{"formula": "ordered Sc₀.₅In₀.₂₅Al₀.₂₅N", "sg": "C2/m", "case": "-1.6% uniaxial strain along [100]", "xc": "BEEF-vdW", "E_strain [meV per atom]": 3.177, "longitudinal stress in uniaxial tension (+) or compression (−) [GPa]": -5.533}
{"formula": "Nb₂ScB₄", "sg": "Immm", "xc": "r²SCAN", "ρ(300 K) [μΩ·cm]": 10.8}
{"formula": "WTe2", "sg": "R3m", "xc": "r²SCAN+rVV10", "Γ-point frequency of the computational cell's topmost phonon branch [1/cm]": 244.3}
{"formula": "W2Ru3Ir3", "sg": "Amm2", "xc": "GGA-PBEsol", "calculated energy gap [eV]": 0.00}
{"formula": "AlB2-type MnB₂", "sg": "P6/mmm", "xc": "r²SCAN+rVV10", "density of states N(E) averaged over approximately E_F ± 0.4 eV [states/eV per atom]": 0.143, "maximum atom-resolved spin moment [Bohr magnetons]": 3.034, "experimental value": "ordered moment 2.6 μB (for Mn, by neutron diffraction)"}
{"formula": "WZ InAs", "case": "+2% uniaxial strain along [11-20]", "xc": "HSE", "calculated direct band gap [eV]": 0.342, "E_strain [meV per atom]": 2.759, "longitudinal stress in uniaxial tension (+) or compression (−) [GPa]": 1.573, "experimental value": "InAs (wurtzite, P63mc): band gap 0.44 eV (nanostructure, 300 K, polarized photocurrent spectroscopy)"}
{"formula": "SnTe", "sg": "P3m1", "xc": "rev-vdW-DF2", "density of states N(E) averaged over approximately E_F ± 0.2 eV [states/eV per atom]": 0.133, "mean Fermi velocity ⟨v_F⟩ [10⁵ m/s]": 5.823}
{"formula": "ZrZnF₆", "sg": "R-3", "case": "+1.6% uniaxial strain along [0001], other dimensions held", "xc": "PET-OMAD-S (machine-learned potential)", "E_strain [meV per atom]": 1.090, "longitudinal stress in uniaxial tension (+) or compression (−) [GPa]": 0.478}
{"formula": "Al₃Ga₄P₃Sb₄", "sg": "R3m", "case": "+2.25% shear strain between [0001] and [1-100]", "xc": "r²SCAN", "lowest zone-center optical phonon frequency (negative if imaginary) [1/cm]": 32.09}
{"formula": "Cd3HgSb4AsP3", "sg": "Cm", "xc": "rSCAN", "calculated energy gap [eV]": 0.00}
{"formula": "Al₂NP", "sg": "P-4m2", "case": "-0.8% uniaxial strain along [100]", "xc": "GGA-PBEsol", "Drude plasma energy ħω_p averaged over directions [eV]": 1.760, "direction-averaged ρλ [10⁻¹⁶ Ω m²]": 77.55, "E_strain [meV per atom]": 0.336, "longitudinal stress in uniaxial tension (+) or compression (−) [GPa]": -0.932}
{"formula": "YHBr₂", "sg": "P6₃/mmc", "xc": "r²SCAN+D3(BJ)", "length of lattice vector a [angstrom]": 3.816, "unit-cell parameter c [angstrom]": 14.04, "crystallographic density D_x [g/cm3]": 4.684, "mean nearest-neighbour distance [angstrom]": 2.559}
{"formula": "BiRbFr₂H₅F", "sg": "I4mm", "xc": "HSE12", "volume per atom [Å3/atom]": 24.7}
{"formula": "GaHgSe₂", "sg": "R-3m", "xc": "vdW-DF-C09", "formation energy from the elements [eV/atom]": -0.40}
{"formula": "BiCdSrF", "sg": "P4/nmm", "case": "-2% uniaxial strain along [110]", "xc": "r²SCAN+D3(BJ)-ATM", "volume per atom [Å3/atom]": 24.1}
{"formula": "AlNiFeTi", "sg": "F-43m", "xc": "r²SCAN+rVV10", "remark": "doubtful: it includes the strain energy of another functional's geometry", "formation energy from the elements [eV/atom]": -0.49}
{"formula": "AlGa₆AsSb₆", "sg": "Imm2", "xc": "HSE", "length of lattice vector a [angstrom]": 4.296, "unit-cell parameter b [angstrom]": 30.09, "unit-cell parameter c [angstrom]": 6.072, "crystallographic density D_x [g/cm3]": 5.293, "mean nearest-neighbour distance [angstrom]": 2.603, "minimum distance from Al to its nearest neighbors [angstrom]": 2.537}
{"formula": "GaNaGe", "sg": "P6₃/mmc", "xc": "r²SCAN", "remark": "doubtful: two programs disagree under PBEsol", "hole effective mass m_h* harmonically averaged over directions [mₑ]": 0.103}
{"formula": "ordered Cd₀.₃₇₅Zn₀.₆₂₅S₀.₆₂₅Se₀.₃₇₅", "sg": "P3m1", "xc": "GGA-PBEsol", "effective mass of electrons [mₑ]": 0.12}
{"formula": "Y₄MgSe₇", "sg": "Cm", "xc": "r²SCAN", "remark": "doubtful: this method may have relaxed the cell to another structure than the given one; without LO-TO splitting", "highest optical phonon frequency at Γ [1/cm]": 244}
{"formula": "Nd2AuZnSi2", "sg": "P-6m2", "case": "at 6 GPa", "xc": "HSE", "remark": "doubtful: the run may have ended in a false, metastable or unconverged electronic or spin state", "volume per atom [Å3/atom]": 21.2}
{"formula": "AgKF₂", "sg": "R-3m", "xc": "GGA-PBEsol", "lowest zone-center optical phonon frequency (negative if imaginary) [1/cm]": 91.20, "average electronic part of the relative permittivity": 2.584, "long-wavelength refractive index n_∞ averaged over polarisation directions": 1.608, "optical birefringence (extraordinary minus ordinary)": -0.074}
{"formula": "Lu₂Ba₂O₅", "sg": "P4/mmm", "case": "+3% biaxial strain in the (001) plane, other dimensions held", "xc": "DSH+SOC", "calculated energy gap [eV]": 4.66}
{"formula": "AgCuTl2S4", "sg": "I-42m", "case": "+2.4% biaxial strain in the (001) plane", "xc": "HSE", "volume per atom [Å3/atom]": 24.3}